{"compound": "Ga4NPAs2", "space_group": "P-42m", "method": "HSE12s", "remark": "doubtful", "calculated lowest direct band-gap energy E_dir [eV]": 0.436}
{"compound": "K2Li2SSe", "space_group": "P4mm", "method": "HSE", "calculated lowest direct band-gap energy E_dir [eV]": 3.820}
{"compound": "ordered Mg0.25Zn0.75Se", "space_group": "P3m1", "method": "GW (G0W0 from r2SCAN)", "calculated lowest direct band-gap energy E_dir [eV]": 2.863}
{"compound": "MgCN2", "space_group": "R-3m", "system": "+2% (0001) biaxial strain", "method": "Hartree-Fock", "calculated lowest direct band-gap energy E_dir [eV]": 12.61}
{"compound": "AlNbO4", "space_group": "F-43m", "system": "on the lattice of AlVO4", "method": "WC", "calculated lowest direct band-gap energy E_dir [eV]": 5.466}
{"compound": "SnHg2ZnTe4", "space_group": "R3m", "method": "HSE", "calculated lowest direct band-gap energy E_dir [eV]": 0.963, "hole effective mass (harmonic mean over directions) [m₀]": 0.407}
{"compound": "InGaBi2S2", "space_group": "Cm", "method": "r2SCAN+D4", "calculated lowest direct band-gap energy E_dir [eV]": 0.654}
{"compound": "Mg2TiO4", "space_group": "P-3m1", "system": "+3% shear strain between [1-100] and [0001]", "method": "RS-DDH", "calculated lowest direct band-gap energy E_dir [eV]": 7.248}
{"compound": "Ag3As11", "space_group": "Cm", "system": "+1% (001) biaxial strain", "method": "HSE", "calculated lowest direct band-gap energy E_dir [eV]": 1.297, "strain energy per atom [meV/atom]": 1.131}
{"compound": "BeHg2Zn2S5", "space_group": "R3m", "method": "HSE", "calculated lowest direct band-gap energy E_dir [eV]": 1.737}
{"compound": "RbAgTe", "space_group": "P-6m2", "method": "HSE", "calculated lowest direct band-gap energy E_dir [eV]": 1.308, "hole effective mass (harmonic mean over directions) [m₀]": 0.276}
{"compound": "Ga6PAs4Sb", "space_group": "P3m1", "method": "HISS", "calculated lowest direct band-gap energy E_dir [eV]": 0.743}
{"compound": "Sr6S5Se", "space_group": "C2/m", "method": "GGA-PBEsol", "calculated lowest direct band-gap energy E_dir [eV]": 2.681}
{"compound": "antiperovskite Sr3SnO", "space_group": "Pm-3m", "method": "SOGGA11-X", "calculated lowest direct band-gap energy E_dir [eV]": 1.458}
{"compound": "W3MoS3Se5", "space_group": "P3m1", "system": "+2% biaxial strain in the (0001) plane", "method": "HISS", "calculated lowest direct band-gap energy E_dir [eV]": 0.984}
{"compound": "In2GaAlO6", "space_group": "P-6m2", "system": "(0001) in-plane biaxial strain of +2.4%, no out-of-plane cell relaxation", "method": "mTASK", "calculated lowest direct band-gap energy E_dir [eV]": 3.462}
{"compound": "Al4S4TeSe", "space_group": "Cm", "method": "vdW-DF-cx", "calculated lowest direct band-gap energy E_dir [eV]": 1.246}
{"compound": "SrHfN2", "space_group": "P4/nmm", "method": "LDA", "calculated lowest direct band-gap energy E_dir [eV]": 1.417}
{"compound": "GaAsSe4", "space_group": "P-42c", "method": "LDA", "remark": "doubtful: it relaxed to a cell whose proportions differ from the given one's by over 8%", "calculated lowest direct band-gap energy E_dir [eV]": 0.838}
{"compound": "Na2CuPS4", "space_group": "I-4", "method": "DD-RSH-CAM", "calculated lowest direct band-gap energy E_dir [eV]": 4.393}
{"compound": "ordered Cd0.25Zn0.75O", "space_group": "P3m1", "method": "HSE", "calculated lowest direct band-gap energy E_dir [eV]": 1.675, "experimental value": "Cd0.25Zn0.75O (alloy, P63mc): band gap = 2.46 eV (film, near-band-edge luminescence)"}
{"compound": "BaO", "space_group": "P6_3mc", "method": "HSE", "calculated lowest direct band-gap energy E_dir [eV]": 3.782, "experimental value": "BaO (NaCl type, Fm-3m): smallest direct gap = 3.98 eV (single crystal, 2 K, direct gap at X point)"}
{"compound": "Hf2PdTe3Se3", "space_group": "R3", "method": "HSE", "calculated lowest direct band-gap energy E_dir [eV]": 0.986}
{"compound": "Ba2InO3F", "space_group": "P4/nmm", "method": "DD-PBE0", "calculated lowest direct band-gap energy E_dir [eV]": 5.418}